wurtzite GaP by RS-DDH -> calculated maximum gap around the Fermi energy 2.019 eV, calculated gap between the highest occupied and lowest unoccupied levels 2.019 eV; vs observed: GaP (P63mc): band gap 2.19 eV (nanostructure, film, 10 K, photoluminescence excitation)
Fe4As4SbP3 [No. 8] by MS0 (remark: doubtful) -> hole eff. mass (directional harmonic avg.) 0.559 m₀